PET-OMat (a learned potential that was trained on PBE), at its own relaxed structure and not DFT's gives hexagonal GeO2 a volume of 14 Å³/atom. When it is measured, the volume is 13.53 Å³/atom (diffraction).

optB86b-vdW gives Ru a volume of 14 Å³/atom. When it is measured, the volume is 13.55 Å³/atom (diffraction).